Task: estimate the r²SCAN+rVV10 result for orthorhombic SbAsTe3 (No. 62).
Answer: calculated least direct gap 0.69 eV and calculated band gap with spin-orbit coupling 0.48 eV

Q: What does HSE06 give for rhombohedral Rb4MnF6 (No. 167)?
A: The calculated least direct gap is 4.69 eV.

Q: What does HSE06 give for BiVO3 (P21/c)?
A: The calculated least direct gap is 2.75 eV and the calculated band gap with spin-orbit coupling is 2.40 eV.

Task: estimate the HSE06 result for monoclinic Tl2CeTmSe4 (No. 10) (remark: 4f levels left out).
Answer: calculated least direct gap 1.93 eV

Q: What does r²SCAN give for monoclinic Ag3In2(PO4)3 (No. 15)?
A: The calculated least direct gap is 1.71 eV.

Task: estimate the HSE06 result for monoclinic Cu(SO4)2 (No. 12).
Answer: calculated least direct gap 0.70 eV

Q: What does HSE06 give for trigonal FrTaTeO6 (No. 149)?
A: The calculated least direct gap is 3.72 eV, the calculated band gap with spin-orbit coupling is 3.61 eV and the calculated least direct gap with spin-orbit coupling is 3.61 eV.

Q: What does HSE06 give for Ba4UPu3O12 (C2/m)?
A: The calculated least direct gap is 0.64 eV.

Task: estimate the HSE06 result for monoclinic ordered Ta0.5Nb0.5IrGe (No. 6).
Answer: calculated least direct gap 1.53 eV, calculated band gap with spin-orbit coupling 1.36 eV and calculated least direct gap with spin-orbit coupling 1.51 eV

Task: estimate the HSE06 result for orthorhombic CsAgH2I4 (No. 23).
Answer: calculated least direct gap 4.10 eV, calculated band gap with spin-orbit coupling 3.76 eV and calculated least direct gap with spin-orbit coupling 3.76 eV

Task: estimate the HSE06 result for Na2Sr3ThS6 (C2/m).
Answer: calculated least direct gap 3.77 eV, calculated band gap with spin-orbit coupling 3.50 eV and calculated least direct gap with spin-orbit coupling 3.74 eV

Q: What does HSE06 give for monoclinic Cs2CePr2Se6 (No. 12) (remark: 4f levels left out)?
A: The calculated least direct gap is 2.14 eV.

Task: estimate the HSE06 result for orthorhombic SrSnSe2 (No. 26).
Answer: calculated least direct gap 0.78 eV, calculated band gap with spin-orbit coupling 0.66 eV and calculated least direct gap with spin-orbit coupling 0.75 eV

Q: What does r²SCAN+rVV10 give for monoclinic K2BaZn2S4 (No. 12)?
A: The calculated least direct gap is 2.48 eV.

Q: What does r²SCAN+rVV10 give for monoclinic MgSiSe3 (No. 14)?
A: The calculated least direct gap is 2.39 eV.

Task: estimate the r²SCAN result for NaCl-type CuCl.
Answer: calculated least direct gap 2.22 eV
In the lab, CuCl (F-43m) shows a band gap of 3.4 eV.

Q: What does HSE06 give for tetragonal Zn2RhO4 (No. 91)?
A: The calculated least direct gap is 1.29 eV.

Q: What does GW (G0W0@r²SCAN) give for tetragonal ZnAu2O4 (No. 88)?
A: The calculated least direct gap is 2.77 eV, the quasiparticle weight at valence top is 0.76, the quasiparticle weight at conduction bottom is 0.75, the calculated band gap with spin-orbit coupling is 2.70 eV and the calculated least direct gap with spin-orbit coupling is 2.74 eV.

Task: estimate the r²SCAN result for orthorhombic CoAs2 (No. 61).
Answer: calculated least direct gap 0.58 eV
In the lab, CoAs2 (P21/c) shows a band gap of 0.35 eV (thermal gap, approximate).

Q: What does HSE06 give for monoclinic Ca2RhN2 (No. 12)?
A: The calculated least direct gap is 0.24 eV.

Q: What does HSE06 give for Na2BiGaBr6 (R3)?
A: The calculated least direct gap is 2.81 eV, the calculated band gap with spin-orbit coupling is 1.71 eV and the calculated least direct gap with spin-orbit coupling is 1.71 eV.

Task: estimate the HSE06 result for chalcopyrite BeSiN2 (I-42d).
Answer: calculated least direct gap 4.87 eV and calculated band gap with spin-orbit coupling 4.87 eV

Q: What does HSE06 give for monoclinic KSn3Br7 (No. 12)?
A: The calculated least direct gap is 2.74 eV, the calculated band gap with spin-orbit coupling is 2.44 eV and the calculated least direct gap with spin-orbit coupling is 2.67 eV.

Q: What does HSE06 give for rhombohedral MgMn3Cl8 (No. 166)?
A: The calculated least direct gap is 4.84 eV.

Q: What does r²SCAN give for rhombohedral Tl2MnTe3O12 (No. 166)?
A: The calculated least direct gap is 2.17 eV and the calculated band gap with spin-orbit coupling is 2.07 eV.

Task: estimate the HSE06 result for monoclinic C14H8F6N2 (No. 14).
Answer: calculated least direct gap 3.11 eV and calculated band gap with spin-orbit coupling 3.08 eV

Q: What does HSE06 give for CeDyS3 (Pnma) (remark: 4f levels left out)?
A: The calculated least direct gap is 1.51 eV.

Q: What does HSE06 give for DyWO4Cl (C2/m) (remark: 4f levels left out)?
A: The calculated least direct gap is 4.86 eV, the calculated band gap with spin-orbit coupling is 4.44 eV and the calculated least direct gap with spin-orbit coupling is 4.81 eV.

Task: estimate the HSE06 result for rhombohedral Zn6O(BO3)3(OH) (No. 161).
Answer: calculated least direct gap 4.85 eV and calculated band gap with spin-orbit coupling 4.75 eV

Q: What does HSE06 give for C5H5ClN2 (P21/c)?
A: The calculated least direct gap is 3.85 eV and the calculated band gap with spin-orbit coupling is 3.82 eV.

Task: estimate the HSE06 result for rhombohedral NiO2 (No. 166).
Answer: calculated least direct gap 2.89 eV and calculated band gap with spin-orbit coupling 2.57 eV

Q: What does HSE06 give for monoclinic ordered MgI1.5Br0.5 (No. 12)?
A: The calculated least direct gap is 4.53 eV, the calculated band gap with spin-orbit coupling is 4.11 eV and the calculated least direct gap with spin-orbit coupling is 4.27 eV.